First-principles data

According to PBE+D3, akimotoite (MgSiO3) [R-3] has a lattice constant a of 4.751 Å and a lattice constant c of 13.587 Å. Experimentally, MgSiO3 (R-3) has a = 4.728, c = 13.558 Å (single crystal, single-crystal X-ray diffraction). According to r2SCAN+rVV10, B2 MgAg [Pm-3m] has a lattice constant a of 3.289 Å. Experiment gives it a = 3.31 Å (CsCl type, 298 K). According to SCAN, orthopyroxene manganese metagermanate has a lattice constant a of 5.460 Å, a lattice constant b of 19.292 Å and a lattice constant c of 9.237 Å. Measurements on it find a = 5.477, b = 19.267, c = 9.248 Å (diffraction, on the paper's own axes). At the DFT-LDA level, Cs2Sb [Pnma] shows a lattice constant a of 15.636 Å, a lattice constant b of 6.168 Å and a lattice constant c of 10.820 Å. In the lab, it shows a = 15.985, b = 6.319, c = 10.995 Å (diffraction, on the paper's own axes). At the r2SCAN+rVV10 level, defect chalcopyrite zinc selenogallate [I-4] shows a lattice constant a of 5.527 Å and a lattice constant c of 10.868 Å. Experimentally, it has a = 5.496, c = 10.99 Å (defect chalcopyrite, 298 K, structure uncertain). According to r2SCAN+D3, La3LuSe6 [Pnnm] has a lattice constant a of 14.674 Å, a lattice constant b of 17.649 Å and a lattice constant c of 4.163 Å. Experimentally, La3LuSe6 (Pnnm) has a = 14.62, b = 17.574, c = 4.154 Å (193 K, diffraction, on the paper's own axes). At the HSEsol level, CsAg5Te3 [P42/mnm] shows a lattice constant a of 14.568 Å and a lattice constant c of 4.538 Å. In the lab, it shows a = 14.67, c = 4.6 Å. At the r2SCANh level, kosmochlor (NaCrSi2O6) shows a lattice constant a of 9.566 Å, a lattice constant b of 8.691 Å, a lattice constant c of 5.269 Å and a cell angle β of 107.73 degrees. When NaCrSi2O6 (C2/c) is measured, a = 9.572, b = 8.709, c = 5.268 Å (single crystal, single-crystal X-ray diffraction, on the paper's own axes). According to r2SCAN+D3, BaSn2S5 [Pccn] has a lattice constant a of 6.670 Å, a lattice constant b of 10.690 Å and a lattice constant c of 11.367 Å. As measured, it has a = 6.674, b = 10.607, c = 11.394 Å (293 K, diffraction, on the paper's own axes). According to BEEF-vdW, ThSi [Pnma] has a lattice constant a of 7.980 Å, a lattice constant b of 4.115 Å and a lattice constant c of 5.910 Å. Experiment gives it a = 7.88, b = 4.15, c = 5.89 Å (diffraction, on the paper's own axes). According to AM05, ferruccite (sodium borofluoride) [Cmcm] has a lattice constant a of 6.991 Å, a lattice constant b of 6.326 Å and a lattice constant c of 6.973 Å. Experimentally, it has a = 6.842, b = 6.272, c = 6.795 Å (293 K, synchrotron powder XRD, on the paper's own axes). At the revPBE+D3 level, PrPt [Pnma] shows a lattice constant a of 7.266 Å, a lattice constant b of 4.581 Å and a lattice constant c of 5.707 Å. According to LAK, portlandite (calcium dihydroxide) has a lattice constant a of 3.597 Å and a lattice constant c of 4.820 Å. In experiments on it, a = 3.58 Å. At the DFT (PBE) level, rhombohedral cesium triiodogermanate shows a lattice constant a of 8.513 Å and a lattice constant c of 10.940 Å. In experiments on it, a = 8.358, c = 10.61 Å (293 K, diffraction). At the HSE06 hybrid DFT level, alpha-thorium dicarbide [C2/c] shows a lattice constant a of 6.684 Å, a lattice constant b of 4.231 Å, a lattice constant c of 6.733 Å and a cell angle β of 103.29 degrees. In experiments on ThC2 (C2/c), a = 6.691, b = 4.231, c = 6.744 Å (monoclinic C2/c, powder, on the paper's own axes). At the vdW-DF-cx level, CsCl-type YRh shows a lattice constant a of 3.381 Å. When it is measured, a = 3.409 Å. At the r2SCAN meta-GGA level, Fe2TiO4 [Imma] shows a lattice constant a of 5.848 Å, a lattice constant b of 5.926 Å and a lattice constant c of 8.731 Å. At the HSEsol level, Hg2SO4 (dimercury sulfate) [P2/c] shows a lattice constant a of 6.249 Å, a lattice constant b of 4.475 Å, a lattice constant c of 8.342 Å and a cell angle β of 92.69 degrees. Experimentally, it has a = 6.277, b = 4.429, c = 8.36 Å (single crystal, 295 K, single-crystal X-ray diffraction, on the paper's own axes). At the r2SCAN+D3 level, AuGa2 [Fm-3m] shows a lattice constant a of 6.064 Å. When it is measured, a = 6.08 Å (fluorite, 298 K). According to DFT (PBE), Na2Ti6O13 (disodium hexatitanate) [C2/m] has a lattice constant a of 15.259 Å, a lattice constant b of 3.753 Å, a lattice constant c of 9.278 Å and a cell angle β of 99.14 degrees. At the r2SCAN0 level, SbO2 [Pna21] shows a lattice constant a of 5.407 Å, a lattice constant b of 4.802 Å and a lattice constant c of 11.769 Å. When it is measured, a = 5.434, b = 4.809, c = 11.779 Å (single crystal, single-crystal X-ray diffraction, on the paper's own axes). According to LAK, xenotime ytterbium(III) phosphate has a lattice constant a of 6.862 Å and a lattice constant c of 6.009 Å. In the lab, it shows a = 6.824, c = 5.98 Å (zircon). At the vdW-DF-cx level, melilite-type Sr2CdGe2OS6 shows a lattice constant a of 9.600 Å and a lattice constant c of 6.170 Å. Experimentally, it has a = 9.608 Å (tetragonal). According to PBE0, 1:2 ordered perovskite barium magnesium niobium oxide has a lattice constant a of 5.769 Å and a lattice constant c of 7.082 Å. Experiment gives Ba3MgNb2O9 (P-3m1) a = 5.8, c = 7.09 Å (powder X-ray diffraction). According to r2SCAN meta-GGA, spinel ferrous chromite has a lattice constant a of 8.352 Å. Measurements on it find a = 8.361 Å (spinel). At the revPBE level, GGG (GGG) shows a lattice constant a of 12.596 Å. Measurements on Gd3Ga5O12 (Ia-3d) find a = 12.383 Å (cubic, single crystal). According to optB86b-vdW, chromium germanium carbide MAX phase [P63/mmc] has a lattice constant a of 2.933 Å and a lattice constant c of 11.906 Å. Experimentally, it has a = 2.954, c = 12.107 Å (295 K, powder XRD). According to AM05, C14 TiMn2 has a lattice constant a of 4.669 Å and a lattice constant c of 7.723 Å. In experiments on it, a = 4.835, c = 7.933 Å (C14). At the SCAN level, TeCl4 [C2/c] shows a lattice constant a of 17.035 Å, a lattice constant b of 10.636 Å, a lattice constant c of 15.253 Å and a cell angle β of 116.50 degrees. According to DFT-LDA, Na3VB6O13 [P212121] has a lattice constant a of 7.530 Å, a lattice constant b of 10.096 Å and a lattice constant c of 12.163 Å. When it is measured, a = 7.736, b = 10.188, c = 12.57 Å (273 K, diffraction, on the paper's own axes). At the vdW-DF3-opt2 level, body-centered cubic trisilver phosphate shows a lattice constant a of 6.023 Å. In experiments on it, a = 6.01 Å (H2_1, diffraction). According to r2SCANh, K2Ca(CO3)2 [R-3m] has a lattice constant a of 5.369 Å and a lattice constant c of 18.021 Å. Experimentally, K2Ca(CO3)2 (R-3m) has a = 5.387, c = 18.16 Å (diffraction).